Rb₃SO₄F [P4̄3m] by GGA-PBEsol => mean atomic volume 20 Å³ per atom
PdAuIn₂ intermetallic [P4/mmm], at 5 GPa by PBEsol+SOC => D(E) averaged from about 0.2 eV below to about 0.2 eV above EF 0.258 states/eV per atom, avg. Fermi velocity vF 10.49 10⁵ m/s
CuInZrSe3 [P21/m] by GGA-PBEsol => computed lowest direct bandgap 0.240 eV
Ag2WS4 [I-42m], +3% uniaxial strain along [100], other dimensions held by DD-RSH-CAM => computed lowest direct bandgap 3.040 eV
Cu2ZnSnS4 [I-42m] by PET-OMat-S (machine-learned potential) => average lattice thermal conductivity at 300 K 8.410 W m-1 K-1, κ_lat ⊥ c at 300 K 8.762 W m-1 K-1, lattice contribution to the c-axis thermal conductivity at 300 K 7.707 W m-1 K-1, mean κ_lat of the monoisotopic crystal at T = 300 K 8.512 W m-1 K-1; vs experiment: thermal conductivity 3 W/(m K) (300 K, measured total conductivity of a poor electrical conductor)
Zn2GeSiAs4 [I-42m] by HSE => mean atomic volume 22 Å³ per atom
K₂TeO₄ [I4/mmm] by HSE => softest optical mode frequency at q = 0 (negative if unstable) 134.4 cm^-1
CaPbC₄N₄S₄ [C2] by GGA-PBEsol => electron band mass 0.87 m_0
hexagonal MoP, under +4.5% shear between [0001] and [112̄0] by MS0 => D(E) averaged from about 0.2 eV below to about 0.2 eV above EF 0.365 states/eV per atom, avg. Fermi velocity vF 6.472 10⁵ m/s, Drude plasma energy ħω_p averaged over directions 5.519 eV, bulk resistivity × MFP, directional mean 11.51 10⁻¹⁶ Ω m², E_strain 16.31 meV atom⁻¹, σ_shear 8.110 GPa
KGeO₆I [P312], uniaxial [11̄00] strain of -1.2% by r²SCAN => softest optical mode frequency at q = 0 (negative if unstable) 106.9 cm^-1, one-third of the trace of the high-frequency dielectric tensor 2.889, polarization-averaged long-wavelength refractive index 1.700
ordered Cd₀.₇₅Hg₀.₂₅S₀.₅Te₀.₅ [P3m1], at 6 GPa by PET-MAD-S 1.6 (machine-learned potential) => softest optical mode frequency at q = 0 (negative if unstable) 14.92 cm^-1
Mg₂GeO₄ [I4̄2d] by HSE06+BSE => binding energy of the first direct exciton 0.619 eV, energy of the lowest optically active exciton 4.556 eV, n(589 nm) with excitonic effects 1.771; vs experiment: Mg2GeO4 (spinel, Fd-3m): refractive index 1.768 (at 589 nm)
PbZn₃SSe₃ [Cm] by GGA-PBEsol => static relative permittivity 14
Rh₂Cu₃ intermetallic [I4/mmm], at 8 GPa by r²SCAN (remark: doubtful) => net spin moment 0.3 μB per atom
Hg3STeSe [Cc] by BEEF-vdW => mean atomic volume 32 Å³ per atom
Ti₃Al₅ intermetallic [Pmm2], same cell size and shape as Cu₃Al₅ by HSE => D(E) averaged from about 0.2 eV below to about 0.2 eV above EF 0.621 states/eV per atom
C₆N₄ [P2₁/c] by rVV10 => softest optical mode frequency at q = 0 (negative if unstable) 41.04 cm^-1
Pd₂CuSn intermetallic [I4/mmm], -3% equibiaxial strain in (010) by HSE (remark: without LO-TO splitting) => highest-frequency Γ mode without LO–TO splitting 197 cm^-1
yttrium gallium arsenide (Y₄GaAs₅) [Imm2] by OFR2 (remark: doubtful) => hole eff. mass (directional harmonic avg.) 1.056 m_0
Y₂VFeO₂Se₄ [C2/m] by r²SCAN (remark: doubtful: the cell isn't fully relaxed) => net spin moment 0.5 μB per atom
strontium cadmium oxide (Sr₂Cd₃O₅) [Immm], same cell size and shape as Sr₂Zn₃O₅ by GGA-PBEsol => D(E) averaged from about 0.2 eV below to about 0.2 eV above EF 0.129 states/eV per atom
Rh₃Mg₂In intermetallic [P4/mmm] by r²SCAN => D(E) averaged from about 0.2 eV below to about 0.2 eV above EF 0.395 states/eV per atom, Drude plasma energy ħω_p averaged over directions 5.939 eV, Drude plasma frequency for light polarized in the basal plane 6.155 eV, Drude plasma frequency for light polarized along c 5.484 eV, bulk resistivity × MFP, directional mean 10.46 10⁻¹⁶ Ω m², ρλ perpendicular to the c-axis 9.616 10⁻¹⁶ Ω m²
LiBC₄As₄ [P4̄3m] by r2SCAN+D3(BJ)-ATM => hole eff. mass (directional harmonic avg.) 2.186 m_0
Mg₇S₃SeTe₃ [R3m] by PET-OMat-S (machine-learned potential) => elastic modulus C44 11.52 GPa, Poisson's ratio (Voigt–Reuss–Hill average) 0.342, longitudinal sound velocity vl (polycrystalline) 4.477 km s⁻¹, speed of sound (shear waves, polycrystal) 2.195 km s⁻¹, Debye temperature from elastic constants 241.1 K
A15 Mo₃Ge by sX-LDA => mean atomic volume 15 Å³ per atom
Ga₇P₅As₂ [R3m] by GGA-PBEsol (remark: doubtful) => static relative permittivity 13
AsSBr [P6₃mc] by PBEsol+D3(BJ) => electron band mass 2.44 m_0
MgGeN2O8 [C2/m] by MVS => hole eff. mass (directional harmonic avg.) 1.873 m_0
TiPtCuAl [F-43m], on the lattice of TiNiCuAl by r²SCAN => D(E) averaged from about 0.2 eV below to about 0.2 eV above EF 0.300 states/eV per atom, avg. Fermi velocity vF 2.578 10⁵ m/s, Drude plasma energy ħω_p averaged over directions 1.503 eV, bulk resistivity × MFP, directional mean 45.51 10⁻¹⁶ Ω m²
B₇P₄Sb₃ [R3m] by GGA-PBEsol => VRH shear modulus G 108.2 GPa, Young's modulus E in the Hill approximation 255.4 GPa, elastic modulus C11 279.4 GPa, elastic modulus C12 65.45 GPa, elastic modulus C13 44.20 GPa, elastic modulus C33 330.5 GPa
ordered Cs₀.₂₅Rb₀.₇₅Sr₀.₅Ca₀.₅As [Fmm2], at 1 GPa by HSE => computed lowest direct bandgap 2.041 eV
Cu₂CdSiSe₄ [I4̄2m] by PET-OMat-S+D3(BJ) (machine-learned potential) => K0 68 GPa